{"compound": "spinel magnesium gallate", "method": "MACE-MPA-0 (machine-learned potential)", "cell volume per atom [Å³ per atom]": 10.8}
{"compound": "rhombohedral TaW2N3", "space_group": "R32, #155", "method": "PBEsol", "cell volume per atom [Å³ per atom]": 10.3}
{"compound": "antifluorite rubidium selenide", "method": "optB88-vdW", "cell volume per atom [Å³ per atom]": 43.4, "measured": "volume = 42.97 Å³/atom (diffraction)"}
{"compound": "tetragonal arsenic pentafluoride", "space_group": "I4/m, #87", "method": "PBE+D3(BJ)", "remark": "doubtful", "cell volume per atom [Å³ per atom]": 14.3, "measured": "AsF5 (P63/mmc): volume = 15.42 Å³/atom (diffraction)"}